Calculated properties

NbRh [P4/mmm] / GGA-PBEsol / calculated band gap Eg 0.00 eV [experiment: band gap = 0 eV (L1_0, a metal, no gap)]
rock-salt MgSe [Fm-3m] / r²SCAN / average volume per atom 20.5 Å^3/atom
zinc-blende CdSe [F-43m], -1.6% uniaxial strain along [001] / GGA-PBEsol / average volume per atom 28.1 Å^3/atom [experiment: unstrained CdSe (P63mc): volume = 28.05 Å³/atom (diffraction)]
CoTe [P6_3/mmc] / GGA-PBE / average volume per atom 17.8 Å^3/atom
ordered Ge0.25Si0.75 [P3m1], +1.6% (0001) biaxial strain, out-of-plane dimension fixed / HSE / calculated direct gap Eg,dir 1.190 eV
rhombohedral GeTe / GGA-PBEsol / lowest ω_opt(Γ) (< 0 if imaginary) 77.44 1/cm
alpha-MoB2 [P6/mmm], at 15 GPa / GGA-PBEsol / calculated band gap Eg 0.00 eV [experiment: MoB2 (hexagonal, P6/mmm) at ambient pressure: band gap = 0 eV (metallic, no gap)]
AlBN2 [P-4m2] / GW (G₀W₀@PBEsol) / calculated direct gap Eg,dir 4.537 eV
MgZn2Te3 [I-4m2] / HSE06@PBE / calculated direct gap Eg,dir 2.387 eV
hexagonal HfB2 / PET-OMAD-S (machine-learned potential) / average volume per atom 9.8 Å^3/atom [experiment: volume = 9.90 Å³/atom (diffraction)]
rocksalt CaS [Fm-3m], under uniaxial strain of -2% in the [001] direction / WC / reciprocal of the direction-averaged inverse hole effective mass 0.468 m_e
TlCl [Fm-3m] / GGA-PBEsol (remark: without LO-TO splitting) / highest-frequency Γ mode without LO–TO splitting 81 1/cm [experiment: TlCl (Pm-3m): zone-centre TO phonon = 64 cm⁻¹ (far-infrared spectroscopy)]
A15 Mo3Ge [Pm-3n] / DFT-LDA / formation energy per atom -0.20 eV per atom [experiment: formation enthalpy = -21 kJ/mol]
SnSiO4 [I-4] / MACE-MPA-0 (machine-learned potential) / average volume per atom 18.6 Å^3/atom
InAl3As4 [R3m] / GGA-PBEsol / polycrystalline shear modulus in the Voigt-Reuss-Hill approximation 35.42 GPa / VRH Young's modulus 90.44 GPa / C11 121.2 GPa / C12 43.68 GPa / C13 36.61 GPa
tetragonal LaC2 [I4/mmm], +2.4% (001) biaxial strain / DFT-LDA / average volume per atom 16.8 Å^3/atom [experiment: unstrained LaC2 (I4/mmm): volume = 16.95 Å³/atom (diffraction)]
Al3BN4 [P-43m] / GGA-PBE / bulk modulus B0 223 GPa
InAlNSb [R3m] / GGA-PBEsol / mean density of states in a window of roughly ±0.2 eV centred on EF 0.235 states/eV per atom / free-carrier plasma energy averaged over all directions 3.096 eV / Drude ħω_p (ab-plane component) 3.455 eV / bare c-axis plasma frequency ωp,c 2.212 eV / mean ρ0 × λ over crystal directions 33.02 10⁻¹⁶ Ω m² / in-plane ρλ product 27.29 10⁻¹⁶ Ω m²
ordered Cd0.5Zn0.5Te [R3m] / GGA-PBEsol (remark: without LO-TO splitting) / highest-frequency Γ mode without LO–TO splitting 176 1/cm
antiperovskite Sr3NSb [Pm-3m], +2.4% biaxial strain in the (111) plane / PET-OMAD-S+D3(BJ) (machine-learned potential) / average volume per atom 26.8 Å^3/atom
breithauptite (NiSb) [P63/mmc], at 20 GPa / GGA-PBEsol / unit-cell parameter a 3.769 Å / c 4.871 Å / density 9.999 g/cm^3 / average distance from each atom to its closest neighbor 2.465 Å / shortest Sb–neighbor distance in the first coordination shell 2.494 Å / first-shell Sb bond distance (max.) 2.494 Å [experiment: NiSb (breithauptite, P63/mmc) at ambient pressure: density = 8.1 g/cm³; NiSb (breithauptite, niccolite type, P63/mmc) at ambient pressure: a = 3.942, c = 5.155 Å (298 K, X-ray diffraction)]
NiCuRu [P3m1] / DFT-LDA / mean density of states in a window of roughly ±0.2 eV centred on EF 1.099 states/eV per atom / average band velocity magnitude at EF 3.168 10⁵ m/s
A15 Mo3Ga [Pm-3n] / GGA-PBEsol / bulk modulus B0 249 GPa
CsCl-type CoAl, +0.8% (001) biaxial strain / GGA-PBE / calculated band gap Eg 0.00 eV [experiment: unstrained CoAl (Pm-3m): band gap = 0 eV (metallic, no gap)]
zincblende Si0.5Ge0.5 / GGA-PBEsol / Poisson's ratio νH in the Hill approximation 0.213 / polycrystalline P-wave velocity 6.339 km/s / S-wave velocity of the polycrystalline material 3.829 km/s / Debye characteristic temperature from elastic data 454.9 K
CaGaGeH [P3m1] / GGA-PBEsol / unit-cell parameter a 4.102 Å / c 4.659 Å / density 4.486 g/cm^3 / average distance from each atom to its closest neighbor 2.078 Å [experiment: a = 4.151, c = 4.8 Å (diffraction)]
ordered BaTe0.5Se0.5 [P4/mmm] / GGA-PBEsol / polycrystalline shear modulus in the Voigt-Reuss-Hill approximation 19.98 GPa / VRH Young's modulus 50.48 GPa / largest normal-mode wavenumber at the simulation cell's Brillouin-zone center 123.6 1/cm / excess enthalpy over a mechanical mixture of Fm-3m BaSe and Fm-3m BaTe 35.43 meV atom⁻¹ / Poisson's ratio νH in the Hill approximation 0.263 / polycrystalline P-wave velocity 3.469 km/s
CdHgSe2 [P-4m2] / DFT-LDA / bulk modulus B0 58 GPa
rocksalt PbSe, [001] axis strained by +4.5%, remaining dimensions unchanged / GFN1-xTB (tight binding) / strain-induced change in total energy 40.47 meV atom⁻¹ / applied uniaxial stress (σ > 0 for tension) 10.13 GPa
Ge5Si [P3m1], +1.5% biaxial strain in the (11-20) plane / GGA-PBEsol / calculated band gap Eg 0.00 eV
ZnGeN2 [R-3m], +0.5% biaxial strain in the (0001) plane / PBE+U / strain-induced change in total energy 0.718 meV atom⁻¹ / mean in-plane normal stress in the tension-positive convention 2.521 GPa
hexagonal ZnS, +3% (0001) biaxial strain, out-of-plane dimension fixed / Stillinger-Weber (force field) / strain-induced change in total energy 16.97 meV atom⁻¹ / mean in-plane normal stress in the tension-positive convention 4.548 GPa